{"compound": "Rb3VSe4", "space_group": "I-42m", "method": "DFT (PBE)", "calculated Eg (direct) [eV]": 1.336}
{"compound": "Mg₄SSe₂Te", "space_group": "No. 25", "method": "PBE0@PBE", "calculated Eg (direct) [eV]": 3.512}
{"compound": "lithium sodium tantalum oxide (LiNaTa₂O₆)", "space_group": "No. 123", "method": "DFT (PBEsol)", "calculated Eg (direct) [eV]": 2.366}
{"compound": "RuS2", "space_group": "Pnnm", "experimental value": "RuS2 (Pa-3): smallest direct gap 1.85 eV", "method": "GW (G0W0 from PBE)", "calculated Eg (direct) [eV]": 1.285}
{"compound": "NaLaTi2O6", "space_group": "P4/mmm", "method": "DFT (PBEsol)", "calculated Eg (direct) [eV]": 2.120}
{"compound": "aluminum nitride (AlN)", "experimental value": "band gap 6.3 eV (direct)", "method": "HSE06+D4", "calculated Eg (direct) [eV]": 5.382}
{"compound": "silver gallium aluminum oxide (Ag₂GaAlO₄)", "space_group": "No. 7", "method": "HSE06@PBE", "calculated Eg (direct) [eV]": 2.167}
{"compound": "gallium aluminum oxide (GaAlO₃)", "space_group": "No. 148", "system": "at 8 GPa", "experimental value": "GaAlO3 (alloy, R-3c): band gap 6.45 eV (film, XPS energy-loss onset)", "method": "PBE0@PBE", "calculated Eg (direct) [eV]": 6.694}